Computed values

Compound & Space group & Method & Remark & Atomic volume [Å3/atom] & measured \\
\hline
cubic Y2O3 & - & PBEsol, at 300 K with vibrations, on the crystal relaxed again in that & - & 15 & volume = 14.90 Å³/atom (295 K, diffraction) \\
PbCl2-type ThS2 & - & optB86b-vdW & - & 22 & volume = 22.29 Å³/atom (diffraction) \\
tetragonal LaPd2As2 & I4/mmm & BLYP & - & 21 & - \\
orthorhombic PbFeO(BO3) & Pnma & revPBE+D3 & D3 may have made this false & 12 & volume = 12.39 Å³/atom (293 K, diffraction) \\
tetragonal Pb4Ga4GeS12 & P-42_1c & r2SCAN+D4 & - & 24 & volume = 23.43 Å³/atom (293 K, diffraction) \\
orthorhombic ScSI & Pmmn & HSE06+D3 & it relaxed far from the starting structure & 28 & - \\
half-Heusler HfNiSn & - & PET-OMat (a learned potential that was trained on PBE), at its own relaxed structure and not DFT's & - & 19 & volume = 18.76 Å³/atom (diffraction) \\
tetragonal Na3WO4Cl & P4/nmm & r2SCAN0 & - & 16 & volume = 16.83 Å³/atom (293 K, diffraction) \\
OsO4 & C2/c & vdW-DF-cx & - & 18 & OsO4 (C2): volume = 16.43 Å³/atom (diffraction) \\
β-UO3 & P21 & r2SCANh & - & 15 & UO3 (Pm-3m): volume = 18.06 Å³/atom (diffraction) \\
monoclinic LaPO4 & - & DFT-PBEsol & - & 13 & volume = 12.66 Å³/atom (diffraction) \\
Tl2Te3 & Cc & optB86b-vdW & - & 35 & volume = 32.91 Å³/atom (diffraction) \\
sellaite (MgF2) & - & revPBE & - & 12 & volume = 10.73 Å³/atom (diffraction) \\
alpha-MnS & Fm-3m & HSE06+D3 & D3 may have made this false & 17 & volume = 17.82 Å³/atom (diffraction) \\
hexagonal BaV6O11 & P6_3/mmc & r2SCAN+D4 & - & 11 & - \\
rock-salt NaF & Fm-3m & r2SCAN+rVV10 & - & 12 & volume = 12.44 Å³/atom (303 K, diffraction) \\